Calculated properties

RuPtPd2Si4 (Pm) was studied in PET-OMat-S (machine-learned potential), where its E_form equals -0.60 eV/atom. Within DFT (r2SCAN), ordered Hf0.5Ti0.5O2 (No. 11) is found to have an E_form of -3.50 eV/atom. In the lab, HfTiO4 (orthorhombic alpha-PbO2 type, disordered, Pbcn) shows a formation enthalpy of -2034 kJ/mol (powder, 298 K, oxide-melt solution calorimetry with tabulated oxide enthalpies). NaBiSn2O6 (No. 99) was studied in MACE-MPA-0 (machine-learned potential), where its E_form equals -1.63 eV/atom. Within PET-OMat-S (machine-learned potential), Pb3S2Te (No. 139) is found to have an E_form of -0.45 eV/atom. GaS (P63/mmc) was studied in r²SCAN+D3(BJ)-ATM, where its E_form equals -0.45 eV/atom. Experiment gives GaS (hexagonal, P63/mmc) a formation enthalpy of -209.2 kJ/mol (298 K). Within r²SCAN+rVV10, B2 CoFe (No. 221) (remark: doubtful: it includes the strain energy of another functional's geometry) is found to have an E_form of -0.22 eV/atom. MgCdZn4O6 (R3) was studied in DFT (LDA), where its E_form equals -1.84 eV/atom. Within r²SCAN+rVV10, a 2D form of TiCl3 (titanous chloride) (remark: doubtful: it includes the strain energy of another functional's geometry) is found to have an E_form of -1.92 eV/atom. Au3In4Sn2 (No. 156) was studied in PET-OMat-S (machine-learned potential), where its E_form equals -0.21 eV/atom. Hf2Ti5N7 (No. 12) (C2/m-ordered, unlike-pair fraction 52%) was studied in DFT-PBEsol, where its E_form equals -1.94 eV/atom. Within r²SCAN+D3(BJ), ordered GaSe0.5S0.5 (No. 187) (remark: doubtful: it includes the strain energy of another functional's geometry) is found to have an E_form of -0.75 eV/atom. Within MACE-MPA-0 (machine-learned potential), TaWIr3Cu (R3m) is found to have an E_form of 0.01 eV/atom. LaAl2 (lanthanum dialuminide) (No. 65) was studied in DFT-PBEsol, where its E_form equals -0.32 eV/atom. When LaAl2 (Fd-3m) is measured, the formation enthalpy is -36 kcal/mol (298 K). Ag9InSb2 (No. 187) was studied in DFT-PBE, where its E_form equals 0.10 eV/atom. Within PBE+D3(BJ), TaW2MoSe8 (No. 25) is found to have an E_form of -0.64 eV/atom. Within PET-MAD-S 1.6 (machine-learned potential), PbHfH6 (No. 12) is found to have an E_form of 0.09 eV/atom. Mg15Tb6Fe8Ge (No. 225) was studied in DFT-PBE, where its E_form equals 0.16 eV/atom. Hf2Mo3N5 (No. 166) was studied in DFT-PBE (remark: doubtful: it includes the strain energy of another functional's geometry), where its E_form equals -0.89 eV/atom. ordered PbSe0.5S0.5 (No. 99) was studied in PET-OMAD-S (machine-learned potential) (remark: doubtful: it includes the strain energy of another functional's geometry), where its E_form equals -0.53 eV/atom. Within MACE-MPA-0 (machine-learned potential), WMo2ReTe8 (No. 25) (remark: doubtful: it includes the strain energy of another functional's geometry) is found to have an E_form of -0.15 eV/atom. Within DFT-PBE, ScSi2TaO8 (No. 119) is found to have an E_form of -2.88 eV/atom. Within DFT (LDA), ordered Mg0.5Zn0.5O (No. 166) is found to have an E_form of -2.38 eV/atom. Within MACE-MPA-0 (machine-learned potential), SrCaPt6O8 (No. 200) is found to have an E_form of -1.18 eV/atom. RuAu4 (No. 166) was studied in SevenNet-0 (machine-learned potential), where its E_form equals 0.22 eV/atom.